Simulation summary

MACE-MPA-0 (machine-learned potential) run on InO3Sc (P63/mmc), +0.75% biaxial strain in the (0001) plane finished: volume = 13.3 Å³/atom
DFT-r2SCAN run on InGaSe3 (C2/m) finished: volume = 25.0 Å³/atom
DFT-PBE run on layered perovskite Li2O7SrTa2 (I4/mmm), +2.4% biaxial strain in the (001) plane finished: volume = 12.4 Å³/atom; vs measured: unstrained Li2O7SrTa2 (I4/mmm): volume 11.83 Å³/atom (diffraction)
SevenNet-0 (machine-learned potential) run on Ta2NbN3 (Cm), +2% biaxial strain in the (001) plane finished: volume = 11.2 Å³/atom
DFT-PBE run on LiSn3O4 (Cmmm), at 20 GPa finished: volume = 12.3 Å³/atom
DFT-PBEsol run on cubic perovskite CsCdF3 (Pm-3m) finished: volume = 17.7 Å³/atom
DFT-PBEsol run on AlN3ScY (Imm2), +2.4% uniaxial strain along [001] finished: volume = 11.6 Å³/atom
DFT-PBE run on N2TiZr (P4/mmm) finished: volume = 11.0 Å³/atom
DFT-PBE run on CuEu (Pm-3m) finished: volume = 23.7 Å³/atom
MACE-MPA-0 (machine-learned potential) run on CrCuS4Ti (Ima2) finished: volume = 17.8 Å³/atom
DFT-PBEsol run on CNZr2 (R-3m) finished: volume = 12.3 Å³/atom
DFT (LDA) run on AlGaP2 (Pmn21) finished: volume = 19.9 Å³/atom
EAM (force field) run on FeNi7 (C2/m) finished: volume = 11.0 Å³/atom
DFT-PBEsol run on Al3Ga4InSb8 (R3m), at 4 GPa finished: volume = 27.7 Å³/atom
DFT-PBEsol run on Ni2CuSn (F-43m) finished: volume = 12.9 Å³/atom; vs measured: Ni2CuSn (Fm-3m): volume 13.05 Å³/atom (diffraction)
PET-MAD-S 1.6 (machine-learned potential) run on SiGe7 (Pmm2) finished: volume = 22.5 Å³/atom